First-principles data

In₂O₄Sr [Fd3̄m], S_O defect, substituted fraction x = 1/16 by r2SCAN -> lattice parameter a 9.522 Å, mean dopant-site bond length (CN = 4) 2.635 Å, volume change per atom 1.630 %
Bi₂La₃Se, (101̄0) slab, approximately 12 Å thick, indexed in the unit cell of the ordered structure by PBEsol -> average DOS within approximately ±0.2 eV of the Fermi level 0.733 states/eV per atom
PdZn₂Zr₂ [P4/mbm], neutral Hᵢ defect, 30-site supercell by r2SCAN -> average DOS within approximately ±0.4 eV of the Fermi level 0.671 states/eV per atom
Hf₂Ni₉Sn [P4/mmm], neutral Ni_Sn defect, 48-site supercell by SOGGA -> average DOS within approximately ±0.4 eV of the Fermi level 0.720 states/eV per atom, spin polarization P close to the Fermi level -8.37 %, total magnetic moment per cell 1.319 μ_B, largest atomic spin magnetic moment 0.616 μ_B
ordered Hf₀.₆Zr₀.₂Ti₀.₂Se₂, two-dimensional (2D) nanosheet by HSE06 -> calculated max. energy gap near EF 0.961 eV, calculated HOMO-LUMO energy gap ΔEHL 0.961 eV
Ti2PtSi2 [P4/mbm] by PET-MAD-S 1.6 (machine-learned potential) -> Hill shear modulus 93.49 GPa, Young's modulus E in the Hill approximation 233.6 GPa, elastic stiffness c11 320.0 GPa, elastic stiffness c12 94.22 GPa, elastic stiffness c13 113.5 GPa, elastic stiffness c33 171.4 GPa
A15 InNb₃, Pb_In defect, substituted fraction x = 1/8 by LDA -> substitutional energy 0.34 eV
CaPt₃Sc₂ [P4/mmm], Sr_Ca defect, substituted fraction x = 1/4 by SCAN+rVV10 (remark: doubtful: it includes the strain energy of another functional's geometry) -> substitutional energy 0.56 eV
Au₄Sc [C2/m] by LDA (remark: doubtful: the average over energy may be far from the value at the Fermi level itself, and can even change the other way) -> average DOS within approximately ±0.4 eV of the Fermi level 0.281 states/eV per atom
OSY(110) [Cmce], 10.2 Å thick layer by HSE06 -> calculated minimum direct band gap 2.939 eV
ordered Mg₀.₂₅Zn₀.₇₅O(100) [C2/m], 11.0 Å thick layer by r2SCAN -> calculated minimum direct band gap 2.075 eV; vs lab value: Mg0.25Zn0.75O (alloy, P63mc): band gap = 3.83 eV (film, optical absorption)
Pd₄Te(110) [P4̄2₁c], 11.4 Å thick layer by HSE06 -> calculated E_gap 0.00 eV
PbCd2SeTe2 [Cm], (010) surface, 4.5 Å film by PET-OMat-S+D3(BJ) (machine-learned potential) -> E_surf 0.31 J/m2
PtRuW₂ [I4/mmm] by HSE06 (remark: doubtful: it includes the strain energy of another functional's geometry) -> formation energy from the elements -0.20 eV atom⁻¹
ordered GaP₀.₈Sb₀.₂(010) [Cm], 7.9 Å thick layer by HSE06 -> E_surf 0.70 J/m2
CoMnS3 [P21/m], (100) surface, 22.6 Å film by PBEsol -> ⟨dNN⟩ 2.216 Å, slab thickness between the outermost nuclei 22.04 Å, separation of the closest pair of atoms 2.149 Å
In₂Ni₂Sr, (001) slab, approximately 10 Å thick, indexed in the ordered unit cell, with Tl on the outermost In sites by HSE06 -> work function Φ 3.90 eV
Pt₃Rb₂S₄ [Fmmm], neutral Hᵢ defect, relative to the pure elements, supercell of 36 atoms by OFR2 (remark: doubtful: it includes the strain energy of another functional's geometry) -> formation energy 1.41 eV
BFe [I4₁/amd] by r2SCAN -> average DOS within approximately ±0.4 eV of the Fermi level 0.491 states/eV per atom, spin polarization P close to the Fermi level -28.86 %, largest atomic spin magnetic moment 2.223 μ_B; vs lab value: BFe (Pnma): ordered moment = 1.1 μB (for Fe, 4 K, magnetisation)
SrLa3Ag2Zn2 [Cm] by vdW-DF2 (remark: doubtful: it includes the strain energy of another functional's geometry) -> energy relative to the composition-weighted average of Sr₂AgZn and La₂AgZn in their Amm2 forms 7.326 meV atom⁻¹
CuPd₂Sn₄(0001) [R3̄m], 9.0 Å thick layer by HSE06 -> work function Φ 4.16 eV
zircon-type O₄VYb(100), 10.5 Å thick layer by SOGGA (remark: 4f moments left out) -> net spin moment 0.00 μ_B/atom
IrV₅(100) [Cmmm], 6.4 Å thick layer by r2SCAN -> E_surf 2.95 J/m2
Sb6S2Se2Te5 [C2/m], sheet, 1 layer by rVV10 -> formation energy from the elements -0.11 eV atom⁻¹
wurtzite CdTe by DD-PBE0 -> calculated max. energy gap near EF 1.337 eV, calculated HOMO-LUMO energy gap ΔEHL 1.337 eV; vs lab value: CdTe (P63mc): band gap = 1.47 eV (film, UV-Vis absorption)
Na4Ag2PSb [Amm2], neutral P vacancy, 32-atom cell, from the pure elements by r2SCAN+SOC (remark: doubtful: it includes the strain energy of another functional's geometry) -> formation energy 2.41 eV
W4Ni9 [R-3m] by GAM -> average DOS within approximately ±0.4 eV of the Fermi level 1.190 states/eV per atom
Y6MnAs2 [P31m], Zn substituting for As, 1 in 6 by PBEsol -> average DOS within approximately ±0.4 eV of the Fermi level 0.941 states/eV per atom, spin polarization P close to the Fermi level 3.24 %, total magnetic moment per cell 0.537 μ_B, largest atomic spin magnetic moment 2.215 μ_B
SrAcO2I [I4mm] by PBEsol -> formation energy from the elements -2.91 eV atom⁻¹
BiMg₈ [I4/mmm], neutral V_Bi defect, Mg-rich limit, 72-atom supercell by PET-OMat-S (machine-learned potential) -> formation energy 0.99 eV
VW2GeSi5 [I4mm] by HSE06 -> calculated E_gap 0.00 eV
Al₃MnSi₂Zr₃(101̄0) [P6̄2m], 5.7 Å thick layer by r2SCAN -> average DOS within approximately ±0.2 eV of the Fermi level 0.574 states/eV per atom